DFT results

At the PBE+D3(BJ) level, a 2D form of InTe (bilayer, parallel stacking, Te over In) shows a lattice parameter a of 4.299 Å, a ⟨d$_{NN}$⟩ of 2.815 Å, an out-of-plane distance between the outermost atoms of 14.29 Å and a spacing d between monolayer centers in the bilayer of 8.704 Å.
At the MACE-MPA-0+D3(BJ) (machine-learned potential) level, NaLiTaNbO$_{6}$ (space group R3) (superlattice with 1/1 periodicity) shows a volume per atom of 11.5 A^3/atom.
According to SevenNet-l3i5 (machine-learned potential), Ta$_{2}$W$_{2}$GeSi$_{7}$ (space group Imm2) (superlattice with 1/1 periodicity) has a Debye temperature from elastic constants of 423.5 K.
According to GGA-PBEsol, AuPd$_{2}$ (space group P$\bar{3}$m1) has a DOS within ~0.4 eV of E$_{F}$ of 1.046 states/eV per atom.
At the GGA-PBEsol level, ordered TaSi$_{0.75}$Ge$_{0.25}$ (space group Pmmm) shows a volume per atom of 15.7 A^3/atom.
At the rev-vdW-DF2 level, a 2D form of MoS$_{2}$ (180°-twisted bilayer, S-on-S stacking) shows a valence band maximum below the vacuum level of 5.89 eV.
At the PBE+D3(BJ) level, HfZrSeTe$_{3}$ (space group P3m1) (superlattice with 1/1 periodicity) shows a formation enthalpy of -0.97 eV/atom.
According to AM05, HfSnGeSiO$_{8}$ (space group P2) (superlattice with 2/2 periodicity) has an average electron effective mass of 0.38 m0.
At the rVV10 level, ordered ZrS$_{0.5}$Se$_{1.5}$ (space group P$\bar{3}$m1) shows a volume per atom of 25.1 A^3/atom.
According to rev-vdW-DF2, a 2D form of WSeTe (double layer, interlayer rotation 180°, Te at the Se top site) (remark: doubtful) has a valence band maximum below the vacuum level of 5.51 eV.
At the MACE-MPA-0 (machine-learned potential) level, GaSbAl$_{2}$N$_{2}$As$_{2}$ (space group P3m1) (superlattice with 1/1 periodicity) shows a bulk modulus B$_{0}$ of 80 GPa.
At the MACE-MPA-0 (machine-learned potential) level, a 2D form of SnTe$_{2}$ (remark: doubtful: it includes the strain energy of another functional's geometry) shows a formation enthalpy of -0.11 eV/atom.
According to LDA, ZrWSn2Se8 (space group C2/m) has a volume per atom of 24.3 A^3/atom.
At the r²SCAN level, PtNiGe$_{2}$ (space group Pmn2$_{1}$) (remark: doubtful: it includes the strain energy of another functional's geometry) shows a formation enthalpy of -0.34 eV/atom.
When BaO2 (I4/mmm) is measured, the formation enthalpy is -634.2 kJ/mol (298 K, Kubaschewski thermochemical tables). At the r²SCAN level, tetragonal BaO$_{2}$ shows a formation enthalpy of -2.09 eV/atom.
At the GGA-PBEsol level, NaLiBi2Te4 (space group I-4m2) (1 + 1 superlattice) shows an average electron effective mass of 0.06 m0.